Compound; Space group; System; Functional; Remark; Result; experiment
BiSbSeTe2; R3m; sheet, 1 layer; PBE+D3(BJ); -; enthalpy of formation -0.2 eV per atom; -
ordered Mg0.5Zn0.5O(100) surface; Pmn2_1; 8.2 Å film; DFT (PBEsol); -; electron affinity 3.6 eV; -
GeC; Cm; substitutional indium impurity at the germanium site (In_Ge) (site 5 of 5), 1 in 15; GFN1-xTB (tight binding); -; "calculated widest band gap in the vicinity of the Fermi level 2.898 eV; calculated gap between the highest occupied and lowest unoccupied levels 0.000 eV"; -
TiSiC2(11-20) surface; R3m; 9.6 Å film; MACE-MPA-0 (machine-learned potential); -; γ_surf 1.9 J/m2; -
CoCu; P4/mmm; -; revTPSS; doubtful: it includes the strain energy of another functional's geometry; mixing energy relative to Cu and Co in the Fm-3m structure 156.1 meV/atom; -
AlCu2Ni(11-20) surface; R-3m; 3.9 Å film; MACE-MPA-0 (machine-learned potential); -; γ_surf 1.4 J/m2; -
CuCoGeSi; Pmc2_1; -; PET-OMat-S (machine-learned potential); -; lowest zone-centre optic mode frequency (negative when imaginary) 113.2 cm^-1; -
molybdomenite (PbSeO3); -; free-standing 2D crystal, 3 layers; PBE+rVV10L; -; electron effective mass m* 0.47 m_e; -
HfPbO3; Pnma; -; DFT (PBEsol); -; "a-axis length 5.782 Å; lattice parameter b 8.163 Å; c 5.779 Å; D_calc 10.56 g/cm³; mean NN distance 2.171 Å; minimum interatomic distance 2.075 Å"; -
ordered Si0.875Ge0.125; P-43m; neutral germanium antisite on the silicon site (Ge_Si) (next to 1 Ge and 3 Si), 32-atom cell, Ge-rich; rSCAN; doubtful: it includes the strain energy of another functional's geometry; formation energy 0.0 eV; -
GeSiN2O; Cm; -; DFT (PBE); -; "average ε∞ 3.734; isotropically averaged refractive index n(λ → ∞) 1.932"; -
ordered Hf0.75Ti0.25O2; P-43m; -; DFT (PBE); -; cell volume per atom 11 Å^3/atom; -
ZnPbO2; P4mm; free-standing 2D crystal, 2 layers; DFT (r2SCAN); -; electron effective mass m* 0.39 m_e; -
hcp Zn; P63/mmc; -; PET-MAD-S 1.6 (machine-learned potential); doubtful: it relaxed to a cell whose proportions differ from the given one's by over 8%; cell volume per atom 15 Å^3/atom; volume = 15.21 Å³/atom (diffraction)
Sn4CaSrBa2O12; I4/mmm; -; HSE06@PBE; -; calculated band gap Eg 3.3 eV; -
tiemannite (HgSe); -; (110) facet, 6.5 Å film; DFT (r2SCAN); -; electron affinity 4.6 eV; -
Ga2AlN3(100) surface; Imm2; 9.5 Å film; HSE06@PBE; -; valence band maximum below the vacuum level 6.6 eV; -
In5IrLa; P4/mmm; neutral lanthanum vacancy (V_La), 28-atom cell; optB88-vdW; -; density of states within about 0.4 eV of the Fermi energy 0.413 states/eV per atom; -
rock salt NaF; Fm-3m; neutral sodium vacancy (V_Na), 32-atom cell; DFT (LDA); -; "net μ_spin per cell 0.999 Bohr magnetons; maximum spin magnetic moment on a single atom 0.068 Bohr magnetons"; -
TaSiC2; R3m; substitutional phosphorus impurity at the carbon site (P_C) (next to 3 Si and 1 Ta), 1 in 14; DFT (PBE); -; density of states within about 0.4 eV of the Fermi energy 0.323 states/eV per atom; -
AlB2-type ZrB2(11-20) surface; -; 6.3 Å film; DFT (r2SCAN); doubtful: it includes the strain energy of another functional's geometry; γ_surf 3.5 J/m2; -
GeSi2C2Sn; Cm; (010) surface, 5.1 Å film; DFT (PBEsol); -; γ_surf 1.5 J/m2; -
MoNbSe2Te2; P-6m2; substitutional bismuth impurity at the tellurium site (Bi_Te), 1 in 8; DFT (LDA); -; density of states within about 0.4 eV of the Fermi energy 0.422 states/eV per atom; -
Ta3Br8; -; free-standing 2D crystal; DFT (LDA); doubtful: the average over energy may be far from the value at the Fermi level itself, and can even change the other way; density of states within about 0.4 eV of the Fermi energy 0.254 states/eV per atom; -
hexagonal Pd2As; -; -; PET-MAD-S 1.6 (machine-learned potential); -; cell volume per atom 16 Å^3/atom; Pd2As (Cmc21): volume = 14.98 Å³/atom (diffraction)
Zn2MgS3(11-20) surface; R3m; 3.8 Å film; DFT (PBEsol); -; electron affinity 3.2 eV; -
WP2(100) surface; C2/m; 14.8 Å film; vdW-DF2; -; work function 4.6 eV; -
NbYLa2O7; Ama2; -; MACE-MPA-0 (machine-learned potential); doubtful: the cell and its end members may not have kept one structure; mixing energy relative to La3NbO7 and Y3NbO7 in the Cmcm structure -10.91 meV/atom; -
Ti2ZrSSe5; P3m1; Bi substituting for Se (site 3 of 5), 5% Bi; DFT (r2SCAN); -; density of states within about 0.4 eV of the Fermi energy 0.295 states/eV per atom; -
Ru3Ni2Si10; Immm; -; optB88-vdW; doubtful: it includes the strain energy of another functional's geometry; enthalpy of formation -0.2 eV per atom; -
GeCrTe3; -; sheet; DFT (PBEsol); -; "a-axis length 6.787 Å; thickness excluding van der Waals radii 3.390 Å"; -
Cr2SbTe(11-20) surface; P-6m2; 6.0 Å film; DFT (r2SCAN); -; "density of states within about 0.2 eV of the Fermi energy 0.399 states/eV per atom; degree of spin polarisation around EF 91.05 %; maximum spin magnetic moment on a single atom 3.762 Bohr magnetons"; -